Calculated properties

crystal & space group & case & functional & result & observed \\
\hline
trigonal Rb2Zr(PO4)2 & P-3 & - & DFT-HSE06 & theoretical Eg (direct) 6.41 eV; theoretical band gap with SOC 6.36 eV & - \\
cubic Hf6AuSn & Pm-3 & - & DFT-r2SCAN & G 72.9 GPa; elastic modulus 183 GPa; Poisson ratio (ν) 0.26; calculated density 13.8 g/cm³; inverse volume compressibility 125 GPa; universal anisotropic index 0.32 & - \\
trigonal KNaSnBr6 & P-31c & - & r2SCAN+rVV10 & size of the Na NMR quadrupolar coupling CQ 0.634 MHz; highest-frequency Na NQR line 0.317 MHz; tin electric field gradient (Vzz) -0.34 ×10²¹ V/m²; η of the EFG at Sn 0.00; bromine electric field gradient (Vzz) 38.6 ×10²¹ V/m²; η of the EFG at Br 0.17 & - \\
tetragonal BaCrCoP2 & I-4m2 & - & DFT-r2SCAN & mean atomic volume 19.3 Å³/atom & - \\
monoclinic Hg2Ta2F11 & C2/c & - & DFT-r2SCAN & E_above_hull 0.0 meV/atom; E_coh 4.77 eV atom⁻¹; calculated density 6.39 g/cm³; formation energy with SOC -2.998 eV atom⁻¹ & - \\
KReH2Cl8 & P-1 & - & r2SCAN+rVV10 & size of the Re NMR quadrupolar coupling CQ 822 MHz; highest-frequency Re NQR line 245 MHz; hydrogen electric field gradient (Vzz) 2.09 ×10²¹ V/m²; η of the EFG at H 0.01; size of the H NMR quadrupolar coupling CQ 0.144 MHz; highest-frequency H NQR line 0.109 MHz & - \\
rhombohedral AlSiP & R3m & - & DFT-r2SCAN & mean Bader basin volume V_Bader of Al 6.6 Å³; mean Bader basin volume V_Bader of Si 21.4 Å³; mean Bader basin volume V_Bader of P 33.5 Å³ & - \\
C9H12LiNO3 & P-1 & - & r2SCAN+rVV10 & E_above_hull 161 meV/atom; E_coh 4.72 eV atom⁻¹; calculated density 1.41 g/cm³ & - \\
Cs2KPtO2 & Pnnm & - & r2SCAN+rVV10 & mean atomic volume 25.1 Å³/atom & - \\
Mn3Ni12Sn & P4/mmm & 119Sn Mössbauer spectrum & DFT-r2SCAN & Sn isomer shift δ (vs. CaSnO3 or SnO2) 1.37 mm/s; quadrupolar splitting for Sn -0.14 mm/s; tin electric field gradient (Vzz) 1.74 ×10²¹ V/m²; η of the EFG at Sn 0.00 & - \\
LiMg2NpO6 & R3 & - & DFT-r2SCAN & mean atomic volume 11.4 Å³/atom & - \\
tetragonal AgAsSe2 & P4mm & - & DFT-r2SCAN & mean atomic volume 22.6 Å³/atom & AgAsSe2 (R-3m): volume = 22.54 Å³/atom (diffraction) \\
tetragonal Pd2OF2 & I41/amd & - & DFT-r2SCAN & B0 53 GPa & - \\
monoclinic CsTlGeO4 & P21/m & - & r2SCAN shifted to the HSE06 gap & n at 589 nm along the indicatrix axis 31° from the crystallographic c axis 1.88; refractive index n along [010] at λ = 589 nm 1.94; index of refraction at 589 nm along a principal axis tilted 12° from a 2.01 & - \\
monoclinic LiSr2TcO6 & P21/c & - & DFT-r2SCAN & VB1–VB2 splitting 0.00 eV & - \\
hexagonal LiTaO2 & P63/mmc & - & DFT-r2SCAN & ⟨q_Bader⟩(Li) 0.91 e; ⟨q_Bader⟩(Ta) 1.85 e; ⟨q_Bader⟩(O) -1.38 e & - \\
orthorhombic C12H23N2P & Cmc21 & - & r2SCAN+rVV10 & m*h,∥c 27 m₀; hole eff. mass (a direction) 32 m₀ & - \\
tetragonal Ni12Zn3Ga & P4/mmm & - & DFT-r2SCAN & net magnetic moment μ 0.34 Bohr magnetons per atom & - \\
cubic La3AlO & Pm-3m & - & r2SCAN+rVV10 & ⟨q_Bader⟩(La) 1.06 e; ⟨q_Bader⟩(Al) -1.70 e; ⟨q_Bader⟩(O) -1.47 e & - \\
Y6Ge2SiSe3 & C2/m & - & r2SCAN+rVV10 & mean atomic volume 24.7 Å³/atom & - \\
monoclinic RbOsOCl4 & C2/m & - & r2SCAN+rVV10 shifted to the HSE06 gap & refractive index (589 nm, nearly ⊥ bc plane) 2.14; n at 589 nm along the indicatrix axis 7° from the crystallographic c axis 2.22; refractive index n along [010] at λ = 589 nm 5.78 & - \\
MgHf3Zn4 & Pmmm & - & DFT-r2SCAN & optical reflectivity R at 450 nm 55 %; optical reflectivity R at 550 nm 55 %; optical reflectivity R at 633 nm 56 %; optical reflectivity R at 650 nm 56 % & - \\
tetragonal Ba8Bi4Zr3O24 & I4/mmm & - & DFT-r2SCAN & average electron effective mass 0.56 m₀ & - \\
CaYMgZn & F-43m & - & DFT-r2SCAN & L* 75; CIELAB red-green coordinate a* 0.00; b* coordinate in CIELAB colour space -2; colour coordinate C* (CIELAB) 2 & - \\